First-principles data

formula; space group; system; experiment; theory; result
ordered ZnSnP1.5Sb0.5; No. 5; Li incorporated on the Zn sublattice, Li doping level: 12.5%; -; DFT (r2SCAN); "lattice parameter a 13.02 Å; unit-cell parameter b 5.795 Å; c 5.807 Å; ⟨d⟩ from the doped site to its 4 NNs 2.481 Å; volume change per atom -0.001 %"
N8 Si3 Zr3; No. 146; C incorporated on the N sublattice (next to 3 Zr), 1 out of 16; -; DFT (r2SCAN); "lattice parameter a 9.249 Å; c 6.710 Å; ⟨d⟩ from the doped site to its 3 NNs 2.093 Å; volume change per atom 0.066 %"
Cu2 Mn1 Ni1; No. 139; -; -; DFT (r2SCAN); "lattice parameter a 3.544 Å; c 7.518 Å"
chalcopyrite MgSiAs2; -; Au incorporated on the Si sublattice, Au doping level: 6.25%; -; DFT (r2SCAN); "lattice parameter a 5.951 Å; c 10.61 Å; ⟨d⟩ from the doped site to its 4 NNs 2.507 Å; volume change per atom 0.431 %"
AgCu3Zn4; P4/mmm; -; -; DFT (r2SCAN); "lattice parameter a 3.883 Å; c 7.031 Å"
B1 C1 U1; No. 63; -; a = 3.593, b = 11.989, c = 3.347 Å (295 K, on the paper's own axes); DFT (r2SCAN); "lattice parameter a 3.621 Å; unit-cell parameter b 11.91 Å; c 3.287 Å"
Ba4 O10 Zr3; No. 139; Br incorporated on the O sublattice (site 3 of 4), 1 out of 20; -; DFT (r2SCAN); "lattice parameter a 4.226 Å; c 31.34 Å; mean nearest-neighbor distance dNN of the dopant site 2.880 Å; volume change per atom 4.638 %"
O6 Sr1 Te1 Zr1; No. 149; Ta incorporated on the Zr sublattice, 1 out of 6; -; DFT (r2SCAN); "lattice parameter a 5.411 Å; c 5.276 Å; ⟨d⟩ from the doped site to its 6 NNs 2.004 Å; volume change per atom -0.031 %"
ordered PbS0.625Se0.375; No. 6; -; -; DFT (r2SCAN); "lattice parameter a 7.409 Å; unit-cell parameter b 4.278 Å; c 14.19 Å"
TaNbMoP3; P3m1; -; -; DFT (r2SCAN); "lattice parameter a 3.298 Å; c 9.801 Å"
Al3 Sc12 Ti1; No. 123; -; -; DFT (r2SCAN); "lattice parameter a 4.425 Å; c 17.94 Å"
Ir2 Ni3 Ru5; No. 156; Mo incorporated on the Ru sublattice (site 5 of 5), Mo doping level: 6.67%; -; DFT (PBEsol); "lattice parameter a 2.678 Å; c 20.68 Å; ⟨d⟩ from the doped site to its 12 NNs 2.662 Å; volume change per atom 0.514 %"